Calculated properties

CHGNet 0.3.0 (machine-learned potential) run on pre-perovskite PbTiO3, biaxially strained by +2% in the (001) plane finished: average volume per atom = 15.9 A^3/atom [lab value: unstrained PbTiO3 (I4/m): volume = 14.65 Å³/atom (293 K, diffraction)]
r2SCAN run on Ge3SiO8 [C2], -1% biaxial strain in the (001) plane finished: average volume per atom = 14.3 A^3/atom